Calculated properties

V2Ti3Si4 (vanadium titanium silicide) (P21/c) by PET-OMat-S (machine-learned potential) -> V/N 14 A^3/atom
BiBaSbB2O7 (R3) by DFT (r2SCAN) -> V/N 14 A^3/atom
wurtzite-stannite Cu2MgSiS4, +1% (001) biaxial strain by hybrid DFT (HSE06) -> V/N 19 A^3/atom; vs experiment: unstrained Cu2MgSiS4 (Pmn21): volume = 18.83 Å³/atom (293 K, diffraction)
CoNi5Cu4 (P4/mmm), -2.4% uniaxial strain along [100] by CHGNet 0.3.0 (machine-learned potential) -> V/N 11 A^3/atom
LaAg5 intermetallic (F-43m) by PET-OMAD-S (machine-learned potential) -> V/N 20 A^3/atom
Ruddlesden–Popper Sr3Ti2O7 (I4/mmm) by MACE-MPA-0+D3(BJ) (machine-learned potential) -> V/N 13 A^3/atom; vs experiment: volume = 12.92 Å³/atom (diffraction)
Ni2Co5Si2Ge2 (P3m1) by MACE-MPA-0 (machine-learned potential) -> V/N 12 A^3/atom
Fe4Ni3 intermetallic (I4/mmm), uniaxial [001] strain of -3.6% by EAM (force field) (remark: doubtful: it relaxed to a cell whose proportions differ from the given one's by over 8%) -> V/N 11 A^3/atom
Na2MnF6 (sodium manganese fluoride) (P-31m), antiferromagnetic order between adjacent (10-10) planes by DFT-PBEsol -> V/N 13 A^3/atom
TaW2Pt intermetallic (Fm-3m) by PET-OMat-S (machine-learned potential) -> V/N 17 A^3/atom
Zn4Pt4RhIr3Zr4 (P-43m) by MACE-MPA-0 (machine-learned potential) -> V/N 16 A^3/atom
InAgGeSe4 (I-4) by hybrid DFT (HSE06) -> V/N 27 A^3/atom
Mn5Ga2Ge (I-4m2), +1% biaxial strain in the (001) plane by hybrid DFT (HSE06) (remark: not the ground state) -> V/N 17 A^3/atom
AgLiSO4 (I-4) by MACE-MPA-0 (machine-learned potential) -> V/N 15 A^3/atom
MoNiCuAl intermetallic (P4mm), +2% (100) biaxial strain by PET-OMat-S (machine-learned potential) -> V/N 13 A^3/atom
Mg2Y3Al intermetallic (P-3m1) by PET-OMat-S (machine-learned potential) -> V/N 26 A^3/atom
LuMoO4 (I41/amd) by DFT-PBEsol -> V/N 14 A^3/atom
WAu5 intermetallic (P-62m), +1.2% (0001) biaxial strain by EAM (force field) -> V/N 18 A^3/atom
ordered MgAs0.5Sb1.5 (Cmc21) by DFT-PBEsol -> V/N 32 A^3/atom
Zn2GeO4 (I-42d), pressurized to 2.5 GPa by DFT (r2SCAN) -> V/N 12 A^3/atom; vs experiment: Zn2GeO4 (R-3) at ambient pressure: volume = 13.41 Å³/atom (diffraction)
Hf2Ti7C6 (hafnium titanium carbide) (P1) by DFT (r2SCAN) -> V/N 13 A^3/atom
MgNa2SnS4 (magnesium sodium tin sulfide) (I-4) by DFT (r2SCAN) -> V/N 26 A^3/atom
C6H8B2O4 (P-1) by HSE06+D3 -> V/N 9 A^3/atom; vs experiment: volume = 9.30 Å³/atom (293 K, diffraction)
TiAgAl3 intermetallic (P3m1) by EAM (force field) -> V/N 20 A^3/atom
C10H10Fe (P21/c), pressurized to 3 GPa by HSE06+D3(BJ) -> V/N 8 A^3/atom
ZrIrAs (zirconium iridium arsenide) (P-43m) by DFT-PBEsol -> V/N 20 A^3/atom
Mg4Pt2PdZn intermetallic (R-3m) by PET-OMat-S (machine-learned potential) -> V/N 16 A^3/atom
In2Te3 (indium telluride) (Cmc21), +0.5% (001) biaxial strain by PET-MAD-S 1.6+D3(BJ) (machine-learned potential) -> V/N 34 A^3/atom; vs experiment: unstrained In2Te3 (F-43m): volume = 35.18 Å³/atom (diffraction)
YZnPb intermetallic (P63/mmc) by PET-MAD-S 1.6 (machine-learned potential) -> V/N 24 A^3/atom
BiTe (bismuth telluride) (P63/mmc) by DFT (LDA) -> V/N 39 A^3/atom; vs experiment: BiTe (P-3m1): volume = 33.89 Å³/atom (diffraction)
Ca3Ag2Sn2As4 (calcium silver tin arsenide) (P-3m1) by rev-vdW-DF2 -> V/N 25 A^3/atom
ordered Si0.5Ge0.5S2 (I-4), -3% (100) biaxial strain by DFT-PBEsol -> V/N 21 A^3/atom